* Hf2Br6Cl (C2/m), (010) surface, against: TiO2: band alignment (HSE06, as a correction to r2SCAN+rVV10) electron barrier height Φe from rutile-phase TiO2 at the lowest-energy face calculated with HSE06 0.61 eV, hole barrier height from rutile TiO2 (HSE06) -2.88 eV, HSE06 minimum band offset relative to rutile TiO2 -2.88 eV
* zinc aluminate spinel: DFT (r2SCAN) K0 213 GPa, G 110 GPa, modulus of elasticity 281 GPa; vs experimental value: bulk modulus = 201.7 GPa (normal spinel, high-pressure powder X-ray diffraction), shear modulus = 95.1 GPa (gahnite, Voigt-Reuss-Hill average, Brillouin scattering), Young's modulus = 242 GPa (spinel, ceramic, fully dense)
* Pt(substrate)/Co2/Ir1/Au1 strained by −2.5%: spin-polarised PBEsol work function Φ 5.45 eV, cap work of separation 6.04 J/m^2
* AlTaN2 (P63/mmc, no. 194): DFT (r2SCAN) ΔHf -1.38 eV per atom
* LiZn5SiP9 (Pnma, no. 62): hybrid DFT (HSE06) computed minimum direct energy gap 0.75 eV
* Si: silicon with 2 B added and 3 Si removed, structure 1c20d2: PBEsol energy change from the start -0.24 eV
* ZrCuAuSn (P63mc): DFT (r2SCAN) V/N 18.6 Å^3/atom
* LiCaH3 (Pm-3m, no. 221): hybrid DFT (HSE06) computed band-gap energy 2.19 eV
* Ni3S4 (P-3m1), (0001) surface, no spin: DFT (PBE) work function φ 5.51 eV
* RbCu6Sb2 (R-3m, no. 166): DFT (r2SCAN) ΔHf -0.04 eV per atom
* Cu2SnCl4 (I422, no. 97): r2SCAN+rVV10 ΔHf -0.80 eV per atom
* RbIrSn4 (I4/mcm, no. 140): DFT (PBE) V/N 31.5 Å^3/atom
* SrCeTa2O8 (C2): DFT (r2SCAN) ΔHf -3.33 eV per atom
* InTaN2 (P-6m2, no. 187): DFT (r2SCAN) largest atom-resolved magnetic moment 0.11 μ_B, spontaneous magnetization 0.05 T, absolute DOS spin polarization at EF 73 %, energy of the lowest non-ferromagnetic order relative to the ferromagnetic state 8.5 meV per magnetic atom
* BaCuGe (P63/mmc), (10-13) surface: r2SCAN+rVV10 surface energy σ 0.93 J/m^2
* Na3Li(CO3)2 (C2/m, no. 12): DFT (r2SCAN) net magnetization 0.00 Bohr magnetons per atom
* Ca2TeCl2 (P-3m1, no. 164): r2SCAN+rVV10 ΔHf -2.42 eV per atom
* HfO2: polar orthorhombic HfO2 with 1 H added, in charge state +1, structure ba88db: PBEsol energy change from the start -0.55 eV
* TiCuGe2 (P4/nmm, no. 129): DFT (PBEsol) density 7.32 g/cm3, DOS(EF) 0.52 per eV per atom
* DyRuSi (P4/nmm, no. 129): DFT (r2SCAN) (remark: 4f moments left out) net magnetization 0.00 Bohr magnetons per atom
* WSe2, doped with 10^20.6 cm⁻³ Nb, grown at 1100 °C with anion share 0: r2SCAN (remark: in holes, at the solubility limit) common logarithm of the doping limit per cubic centimetre 21.00
* YTiSi (P4/nmm, no. 129): DFT (r2SCAN) ΔHf -0.74 eV per atom
* LiZnAlF6 (P-421m): DFT (r2SCAN) net magnetization 0.00 Bohr magnetons per atom
* BeUO4 (Cmcm, no. 63): r2SCAN+rVV10 density 7.24 g/cm3, decomposition energy (negative if stable) 77 meV per atom, E_coh 6.64 eV per atom